DFT results

We ran r2SCAN meta-GGA on hollandite-type manganese dioxide and found that its cell volume per atom is 11 Å^3/atom. When MnO2 (I4/m) is measured, the volume is 11.43 Å³/atom (diffraction).